Calculated properties

formula  symmetry  case  functional  volume [Å³ per atom]  experiment
AgAlSnTe4  I-4  -  PBEsol+D3(BJ)  30  -
Cd3HgTe4  P-43m  -  PET-OMat-S (machine-learned potential)  37  -
SrPtCuZn  R3m  +2.4% uniaxial strain along [1-100]  DFT (r2SCAN)  22  -
tetragonal ordered Mg₀.₇₅Zn₀.₂₅O  #129  -0.75% equibiaxial strain in (001)  PET-OMAD-S (machine-learned potential)  9  -
TaNb6Ag  Pm-3  -  MACE-MPA-0 (machine-learned potential)  18  -
trigonal dimolybdenum boride  #162  -  hybrid DFT (HSE06)  13  Mo2B (I4/mcm): volume 12.15 Å³/atom (diffraction)
tetragonal niobium arsenide  #109  -2% equibiaxial strain in (110)  DFT (r2SCAN)  17  unstrained NbAs (I41md): volume 17.39 Å³/atom (diffraction)
orthorhombic ZrTiVN₃  #44  -  MACE-MPA-0 (machine-learned potential)  10  -
CrB-type HfAl  -  -  r²SCAN+rVV10  19  -
calcite-type zinc carbonate  -  -  DFT (LDA)  9  volume 9.39 Å³/atom (diffraction)
orthorhombic tantalum pentoxide  #65  at 6 gigapascals  SevenNet-0 (machine-learned potential)  14  Ta2O5 (Pmmm) at ambient pressure: volume 12.73 Å³/atom (diffraction)
Ru4Al3Ga  Im-3m  -  PET-OMAD-S (machine-learned potential)  13  -